With r2SCAN meta-GGA, we obtain for RbMn<sub>2</sub>P<sub>2</sub>H [I4mm, no. 107] a density of 3.70 g/cm³, an energy above competing phases of -64 meV/atom and a cohesive energy of 3.30 eV/atom. In the lab, TaSe2 (P63/mmc) shows a density of 8.669 g/cm³ (2H). Calculations on 2H-tantalum diselenide with rev-vdW-DF2 yield a density of 8.43 g/cm³, an energy above competing phases of 5 meV/atom and a states at Fermi level of 0.94 per eV per atom. With DFT (PBE), we obtain for CsBa<sub>2</sub>TaW<sub>2</sub>O<sub>8</sub>N<sub>2</sub> [P4/mmm, no. 123] a net moment of 0.00 μB per atom. With r2SCAN meta-GGA, we obtain for Cu<sub>4</sub>Zn<sub>3</sub> [R-3m, no. 166] a density of 8.70 g/cm³, an energy above competing phases of 15 meV/atom, a cohesive energy of 2.94 eV/atom and a states at Fermi level of 0.25 per eV per atom. When FeF3 (R-3c) is measured, the formation enthalpy is -1042 kJ/mol (298 K). Calculations on FeF3 [R32] with r2SCAN meta-GGA yield an energy of formation of -2.50 eV per atom. Calculations on Ge<sub>2</sub>W<sub>5</sub>As<sub>2</sub>Te<sub>10</sub> [P3m1, no. 156] with HSE06 hybrid DFT yield a calculated least direct gap of 1.20 eV. With PBEsol+DMFT at 600 K with a fixed double counting, we obtain for Co<sub>5</sub>Ga<sub>3</sub> [Pbam, no. 55] (double counting: fixed, kelvin: 600) a magnetic ions' share of the states at the poorer edge of the gap by DMFT, taken as 0 if there is no gap or a wide band sets it of 0.0 %. With r2SCAN meta-GGA, we obtain for BaSrBiTaO<sub>6</sub> [F-43m, no. 216] a volume of 15.7 Å³ per atom. Calculations on SrHf(BO<sub>3</sub>)<sub>2</sub> [R-3, no. 148] with DFT (PBE) yield a density of 5.11 g/cm³, an energy above competing phases of -18 meV/atom and a cohesive energy of 6.88 eV/atom. With r2SCAN meta-GGA, we obtain for Ti<sub>2</sub>MnCu [Fm-3m, no. 225] a volume of 13.6 Å³ per atom. With r2SCAN meta-GGA, we obtain for Dy<sub>3</sub>Mg<sub>6</sub>Ge<sub>5</sub> [R-3m, no. 166] a density of 5.39 g/cm³, an energy above competing phases of 50 meV/atom and a states at Fermi level of 0.23 per eV per atom. In experiments on NaBiS2 (alloy, Fm-3m), the band gap is 1.4 eV (nanostructure, optical absorption). Calculations on NaBiS<sub>2</sub> (sodium bismuth sulfide) [R-3m, no. 166] with HSE06 hybrid DFT yield a calculated least direct gap of 2.25 eV.